DFT results

Compound; Symmetry; System; experiment; Functional; Remark; Result
wurtzite aluminum nitride; P63mc, hexagonal; +1.5% isotropic strain within the (0001) plane; -; PET-OMAD-S (machine-learned potential); -; "strain energy per atom 6.253 meV/atom; mean in-plane normal stress in the tension-positive convention 6.171 GPa"
Pd; Fm-3m; +2.4% uniaxial strain along [001]; -; PET-OMat-S (machine-learned potential); -; "strain energy per atom 1.212 meV/atom; tension-positive uniaxial stress 1.064 GPa"
Al1 Cu1 Mo1 W1; F-43m, cubic; -; -; SevenNet-l3i5 (machine-learned potential); -; lowest ω_opt(Γ) (< 0 if imaginary) 112.6 1/cm
O3-NaCoO2; R-3m; +1% biaxial strain in the (0001) plane, other dimensions held; -; PET-OMAD-S (machine-learned potential); -; "strain energy per atom 2.389 meV/atom; mean in-plane normal stress in the tension-positive convention 4.109 GPa"
Ge1 Si1 W1; I4mm, tetragonal; -; -; GGA-PBEsol; -; ΔHf -0.22 eV atom⁻¹
TaAs2; I4/mmm; -; -; MACE-MPA-0 (machine-learned potential); -; lowest ω_opt(Γ) (< 0 if imaginary) 117.3 1/cm
tetragonal diplatinum silicide; -; -; -; GGA-PBEsol; -; "electronic DOS in a window of about ±0.2 eV centered on the Fermi energy 0.248 states/eV per atom; avg. Fermi velocity vF 10.52 10⁵ m/s; directionally averaged bare plasma frequency 7.226 eV; Drude plasma frequency for light polarized in the basal plane 6.030 eV; Drude plasma frequency for light polarized along c 9.161 eV; orientation-averaged ρλ product 10.92 10⁻¹⁶ Ω m²"
B1 sodium bromide; -; P = 0.5 GPa; NaBr (Fm-3m): highest zone-centre phonon 135 cm⁻¹ (film, far-infrared transmission); DFT-LDA; without LO-TO splitting; top zone-centre optical mode 164 1/cm
half-Heusler ScAuSn; F-43m, cubic; -; volume 22.04 Å³/atom (diffraction); DFT-LDA; -; average volume per atom 21.4 Å^3/atom
Mo3 N4 Nb1; P-6m2, hexagonal; -; -; MACE-MPA-0 (machine-learned potential); -; ΔHf -0.55 eV atom⁻¹
ordered In0.5Al0.5N; R-3m, rhombohedral; +3.38% [1-100]/[0001] shear strain; -; PW91; -; "strain energy per atom 4.267 meV/atom; shearing stress 3.774 GPa"
Ti2CGe MAX phase; -; ε_[0001] = -1.5%, uniaxial; -; r²SCAN; -; "electronic DOS in a window of about ±0.2 eV centered on the Fermi energy 0.390 states/eV per atom; strain energy per atom 2.585 meV/atom; tension-positive uniaxial stress -4.165 GPa"
Ag1 Cl4 Rb3; Pm-3m, cubic; -; -; DFT-LDA; doubtful: the cell and its end members may not have kept one structure; formation energy referenced to the Fm-3m phases of RbCl and AgCl 123.4 meV/atom
O3-NaScO2; R-3m; +2% biaxial strain in the (0001) plane; -; r²SCAN; -; "strain energy per atom 9.251 meV/atom; mean in-plane normal stress in the tension-positive convention 6.341 GPa"
C1 N1 Nb4 Si2; P-3m1, trigonal; -; -; r²SCAN; -; calculated bandgap energy 0.00 eV
niobium phosphide; I41md, tetragonal; P = 12 GPa; -; GGA-PBEsol; -; average volume per atom 14.7 Å^3/atom
cobalt aluminide; P4/mmm, tetragonal; in the TiAl lattice; -; GGA-PBEsol; -; "electronic DOS in a window of about ±0.2 eV centered on the Fermi energy 1.528 states/eV per atom; avg. Fermi velocity vF 2.323 10⁵ m/s; degree of spin polarisation around EF -70.66 %; largest on-site spin moment 0.795 μ_B; directionally averaged bare plasma frequency 4.861 eV; Drude plasma frequency for light polarized in the basal plane 4.208 eV"
anatase (titanium dioxide); -; -; volume 11.35 Å³/atom (298 K, diffraction); PET-OMat-S (machine-learned potential); -; average volume per atom 11.7 Å^3/atom
wurtzite CdS; P63mc; at 2 GPa; CdS (hexagonal, P63mc) at ambient pressure: electron mass 0.21 m_e; GGA-PBE; -; CBM effective mass 0.13 m_0
rutile tin dioxide; -; P = 1.5 GPa; SnO2 (P42/mnm) at ambient pressure: electron mass 0.3 m_e (density-of-states); GGA-PBE; -; CBM effective mass 0.19 m_0
Ni1 W3; Pm-3m, cubic; -; -; GGA-PBE; -; calculated bandgap energy 0.00 eV
copper dialuminide; P-3m1, trigonal; in the NiAl2 lattice; -; GGA-PBEsol; -; "electronic DOS in a window of about ±0.2 eV centered on the Fermi energy 0.259 states/eV per atom; directionally averaged bare plasma frequency 7.658 eV; Drude plasma frequency for light polarized in the basal plane 8.361 eV; Drude plasma frequency for light polarized along c 6.008 eV; orientation-averaged ρλ product 9.784 10⁻¹⁶ Ω m²; ab-plane ρ × λ 8.626 10⁻¹⁶ Ω m²"
HgF2; Fm-3m; -2.4% uniaxial strain along [111], other dimensions held; -; PBE+D3(BJ); -; "strain energy per atom 3.322 meV/atom; tension-positive uniaxial stress -3.280 GPa"
ordered InP0.5Sb0.5; P-4m2, tetragonal; -; -; PET-OMAD-S (machine-learned potential); -; "elastic constant C44 29.07 GPa; Voigt-Reuss-Hill Poisson ratio ν_VRH 0.305; calculated Vickers hardness (empirical relation) 3.469 GPa; polycrystalline P-wave velocity 3.913 km/s; transverse sound velocity vt of the polycrystalline aggregate 2.074 km/s; elastic-constant Debye temperature TD 222.8 K"
β-silicon carbide; -; +1% isotropic strain within the (001) plane; unstrained SiC (cubic, F-43m): smallest direct gap 6.0 eV (300 K); GFN1-xTB (tight binding); -; calculated direct band gap 3.809 eV
D022 niobium trialuminide; -; P = 5 GPa; -; r²SCAN; doubtful; electron-phonon resistivity at 300 K 18.3 μΩ cm
C1 Ca1 Ga1; P4/nmm, tetragonal; -; -; GGA-PBEsol; -; "electronic DOS in a window of about ±0.2 eV centered on the Fermi energy 0.770 states/eV per atom; directionally averaged bare plasma frequency 4.137 eV; Drude plasma frequency for light polarized in the basal plane 4.895 eV; Drude plasma frequency for light polarized along c 1.845 eV; orientation-averaged ρλ product 11.62 10⁻¹⁶ Ω m²; ab-plane ρ × λ 8.509 10⁻¹⁶ Ω m²"
gamma titanium aluminide; -; +3% isotropic strain within the (001) plane; -; PET-OMAD-S (machine-learned potential); -; "strain energy per atom 9.867 meV/atom; mean in-plane normal stress in the tension-positive convention 2.825 GPa"
lithium zinc nitride; F-43m, cubic; -; density 4.61 g/cm³ (antifluorite type), a = 4.88 Å (antifluorite type); GGA-PBEsol; -; "density ρ 4.997 g/cc; average nearest-neighbor distance ⟨dNN⟩ 2.104 Å; cell length a 4.859 Å; average distance from the N site to its 8 nearest neighbors 2.104 Å"
B4 zinc oxide; -; ε_[0001] = +2%, uniaxial; unstrained ZnO (P63mc): volume 11.90 Å³/atom (293 K, diffraction); LDA+U; -; average volume per atom 11.5 Å^3/atom
ordered TiTa0.5Nb0.5C2; P4/mmm, tetragonal; -; -; GGA-PBEsol; -; "lowest ω_opt(Γ) (< 0 if imaginary) 134.5 1/cm; phonon-limited basal-plane resistivity at room temperature 15.21 μΩ cm; phonon-limited resistivity along the c axis at room temperature 22.21 μΩ cm; electron-phonon coupling constant λ 0.492; electron MFP at room temperature 6.877 nm"
Al1 As1 B2 P2; P3m1, trigonal; -; -; GGA-PBE; -; electronic DOS in a window of about ±0.2 eV centered on the Fermi energy 0.218 states/eV per atom